BiRhSe (space group P2_13)
functional: GGA-PBEsol
magnetization M: 0.00 μB/atom

HfTe4 (space group P4/nmm)
functional: rev-vdW-DF2
mass per unit volume: 7.95 g/cm³
E_hull (compound itself excluded from the hull): 177 meV per atom
electronic DOS g(E_F): 0.37 per eV per atom

LuInGa2O6 (space group Cm)
functional: r²SCAN
volume: 12.6 Å³ per atom

Nb6PdHg (space group Pm-3), wavelength: 633, thickness: 10
functional: r²SCAN
CIELAB chroma: 1
α_sol (flat surface): 31 %
light transmittance τ_v of a layer of thickness 10 nm under daylight illumination: 13 %
width of the hyperbolic energy window: 0.00 eV
reflectance contrast between polarisations at 633 nm: 0 points
spectrally averaged (400–700 nm) volume-normalised absorption of a small nanosphere in water: 10.1 μm² per μm³

MgHgIn (space group Pnma)
functional: r²SCAN
α_sol (flat surface): 16 %
Q_LSP (−ε′/ε″) at 250 nm: 3.06
power reflection coefficient at 250 nm: 79 %
light transmittance τ_v of a layer of thickness 10 nm under daylight illumination: 17 %
reflectance contrast between polarisations at 250 nm: 3 points

Pd2Cu2H (space group P4/mmm)
functional: r²SCAN
mass per unit volume: 10.13 g/cm³
E_hull (compound itself excluded from the hull): 19 meV per atom
E_coh per atom: 3.76 eV per atom
electronic DOS g(E_F): 0.25 per eV per atom

ZrVO3(PO4) (space group P-1)
functional: r²SCAN
calculated smallest direct band-gap energy E_g,dir: 3.17 eV

NaTi2Ni3Sb3 (space group Imm2)
functional: r²SCAN
mass per unit volume: 6.88 g/cm³
E_hull (compound itself excluded from the hull): 19 meV per atom
E_coh per atom: 4.14 eV per atom

K4OBr2 (space group C2/m)
functional: r²SCAN
magnetization M: 0.00 μB/atom

PrRhTl4Pb (space group P4/mmm)
functional: PBEsol, Reuss's bound at 300 K
Reuss-averaged bulk modulus at 300 K (PBEsol): 62.1 GPa

alarsite (AlAsO4)
functional: r²SCAN
volume: 13.7 Å³ per atom
experimental value: volume 13.61 Å³/atom (173 K, diffraction)

LaTh2NiSi (space group Amm2)
functional: r²SCAN
largest atom-resolved magnetic moment: 0.17 μB
saturation magnetization: 0.00 T
Fermi-level spin polarization magnitude: 0.0 %